First-principles data

At the MACE-MPA-0 (machine-learned potential) level, Rh8FeCo in Cmmm shows a volume of 13.8 Å³/atom.
At the HSE06 level, GeSe2 in I-42d (+0.8% (001) biaxial strain) shows a volume of 28.9 Å³/atom.
According to r²SCAN, Ge6SSe2Te3 in C2/m (pressurized to 0.5 GPa) has a volume of 23.7 Å³/atom.
According to TPSS, HfO2 in Pbca has a volume of 13.1 Å³/atom. Experimentally, it has a volume of 11.04 Å³/atom (diffraction).